ZnAl2SiN4 in Pm by MS1 => theoretical band gap 2.81 eV
W5AlN6 in P3m1, #156 by HSE => theoretical band gap 0.00 eV
CdHg3S3Se in R3m by HSE => theoretical band gap 0.33 eV
Ti4GaIn in P-6m2 by HSE => theoretical band gap 0.00 eV
HfZr4S10 in C2/m by GW (G0W0@r2SCAN) => theoretical band gap 1.89 eV
MoGe in P213, #198 by HSE12 => theoretical band gap 0.00 eV
PdNiAgIn2 in P3m1, #156, 12 GPa by DFT-LDA => theoretical band gap 0.00 eV
CuSiO3 in Pmma, #51 by B1WC (remark: not the ground state) => theoretical band gap 2.89 eV; vs experiment: CuSiO3 (dehydrated dioptase, R-3): band gap 3.52 eV (powder, 300 K, UV-VIS reflectance)
CrB-type VB in Cmcm, #63, -2.4% [010] uniaxial strain by r²SCAN => theoretical band gap 0.00 eV; vs experiment: unstrained VB (Cmcm): band gap 0 eV (metallic, no gap)
YVO4 in P4/nbm, #125 by r2SCANh => theoretical band gap 3.45 eV; vs experiment: YVO4 (I41/amd): band gap 3.5 eV (host of activated phosphor)
CaGeF6 in Fm-3m, at 4 GPa by GGA-PBEsol => theoretical band gap 6.57 eV
SnSi4 in Imm2, #44, constrained to the GeSi4 lattice by HSE => theoretical band gap 0.60 eV
AgZn2InSe4 in I-42m, on the lattice of AgZn2InS4 by HISS => theoretical band gap 2.40 eV
BaCaCdSe3 in Cmcm, #63, constrained to the BaCaCdS3 lattice by HSE => theoretical band gap 2.70 eV
AlB2-type CrB2 in P6/mmm by MS-B86bl => theoretical band gap 0.00 eV; vs experiment: band gap 0 eV (a metal, no gap)
cubic Ni4N, (001) in-plane biaxial strain of +1.2% by SCAN => theoretical band gap 0.00 eV